First-principles data

| formula | space group | system | method | remark | result | measured |
|---|---|---|---|---|---|---|
| Cd3Hg3Se2TeS3 | Cm | - | MS1 | doubtful: it includes the strain energy of another functional's geometry | ΔE_mix vs. Cm Cd3Hg3Se2Te4 and Cm Cd3Hg3Se2S4 18.01 meV atom⁻¹ | - |
| ordered GaP0.2As0.8 | I-4m2 | -1.6% isotropic strain within the (001) plane | GFN1-xTB (tight binding) | - | V/N 23 Å³/atom | - |
| Sr2Sn | Fm-3m | - | DFT-r2SCAN | - | enthalpy of formation -0.7 eV atom⁻¹ | - |
| CsIrTe2 | P-3m1 | - | SevenNet-l3i5 (machine-learned potential) | - | lowest q = 0 optical phonon frequency ν_opt (minus sign if imaginary) 42.48 1/cm | - |
| Li4CaP2 | R-3m | - | DFT-r2SCAN | - | calculated direct band gap 2.476 eV | - |
| iridium monoboride (IrB) | I41md | - | DFT-r2SCAN | - | calculated energy band gap 0.0 eV | - |
| rock-salt indium nitride | Fm-3m | -2.4% isotropic strain within the (110) plane | PET-OMAD-S (machine-learned potential) | without LO-TO splitting | top zone-centre optical mode 373 1/cm | InN (F-43m): highest zone-centre phonon 457 cm⁻¹ (film, Raman scattering) |
| PbGe9Si2 | P3m1 | - | DFT-r2SCAN | - | V/N 24 Å³/atom | - |
| copper aluminum disulfide (CuAlS2) | P63/mmc | - | DFT-r2SCAN | - | lattice constant a 3.538 Å; c-axis lattice parameter 13.66 Å; density ρ 3.470 g/cm^3; mean nearest-neighbour distance 2.202 Å | CuAlS2 (I-42d): density 3.45 g/cm³ |
| In3Se | R-3m | - | DFT-r2SCAN | - | product of resistivity and electron mean free path in the ab plane 15.93 10⁻¹⁶ Ω m²; (ρλ)_c 14.56 10⁻¹⁶ Ω m² | - |
| PbGe2Si5 | Cm | on the lattice of Sn2PbSi5 | DFT-r2SCAN | - | mean nearest-neighbour distance 2.486 Å; average Ge-site bond length (4 nearest neighbors) 2.562 Å | - |
| Pb4CdSe2Te3 | R3m | - | DFT-PBEsol | - | hole conductivity effective mass (directional harmonic mean) 0.212 mₑ | - |
| CaPd2Zn2 | I4/mmm | - | DFT-PBEsol | - | lowest q = 0 optical phonon frequency ν_opt (minus sign if imaginary) 75.94 1/cm | - |
| Ru2PtAl3 | Cmmm | at 4.5 GPa | MS-B86bl | - | DOS within ~0.2 eV of E_F 0.237 states/eV per atom | - |
| AgCu2AsTe4 | I-42m | +1.6% biaxial strain in the (001) plane | r2SCAN+D3(BJ) | - | V/N 28 Å³/atom | - |
| BaCu2SiSe2Te2 | C2 | - | DFT-HSE06 | - | calculated direct band gap 2.147 eV | - |